Calculations on ReNiSn [F-43m, #216] with r2SCAN yield an atomic volume of 17.1 Å^3/atom. Calculations on MoAsP [Pca21, #29] ((001) biaxial strain, ε = +1%) with PET-MAD-S 1.6 (machine-learned potential) yield an atomic volume of 16.4 Å^3/atom. With HSE06+D3, we obtain for ordered Mo0.75W0.25Se2 [R3m, #160] an atomic volume of 20.2 Å^3/atom. Calculations on WAs2 [C2/m] (+2.4% biaxial strain in the (100) plane) with r2SCAN yield an atomic volume of 17.6 Å^3/atom. With r2SCAN, we obtain for RbBrCl2 [R-3m] (-2% biaxial strain in the (0001) plane) an atomic volume of 29.5 Å^3/atom. With r2SCAN+D3(BJ), we obtain for HgI [P63mc, #186] (P = 0.5 GPa) an atomic volume of 37.1 Å^3/atom. Experimentally, HgI (I4/mmm) at ambient pressure has a volume of 35.39 Å³/atom (diffraction). Calculations on GaAl4BP6 [P3m1, #156] with GFN1-xTB (tight binding) yield an atomic volume of 20.1 Å^3/atom. With PBEsol, we obtain for CrRuIrGa [R3m, #160] (under uniaxial strain of +1% in the [1-100] direction) an atomic volume of 13.3 Å^3/atom. With r2SCAN-L, we obtain for rutile TaO2 [P42/mnm] (-3.6% biaxial strain in the (110) plane) an atomic volume of 11.1 Å^3/atom. Measurements on unstrained TaO2 (I41/a) find a volume of 11.31 Å³/atom (diffraction). With PBEsol, we obtain for Pd4Cu3Ga [Pmmm, #47] an atomic volume of 13.2 Å^3/atom. Calculations on Nb3Ir [Pm-3n, #223] ((111) biaxial strain, ε = -1.2%) with rMS-RPBEl yield an atomic volume of 16.7 Å^3/atom. In experiments on unstrained Nb3Ir (Pm-3n), the volume is 16.92 Å³/atom (diffraction). With Buckingham (force field), we obtain for brookite TiO2 [Pbca] (-1.5% biaxial strain in the (001) plane) an atomic volume of 10.4 Å^3/atom. Experiment gives unstrained TiO2 (Pbca) a volume of 10.72 Å³/atom (diffraction). With HSE06, we obtain for RbKNaSb [P-6m2, #187] an atomic volume of 39.8 Å^3/atom. With PET-MAD-S 1.6 (machine-learned potential), we obtain for Mg4La2AuAg [Amm2, #38] ((010) biaxial strain, ε = +2.4%) an atomic volume of 25.1 Å^3/atom. With HSE06, we obtain for Ir7RhNi2 [P3m1, #156] an atomic volume of 13.4 Å^3/atom. Calculations on C28H32CdO9 [C2] with r2SCAN+D3(BJ) yield an atomic volume of 9.1 Å^3/atom. In experiments on it, the volume is 9.73 Å³/atom (295 K, diffraction).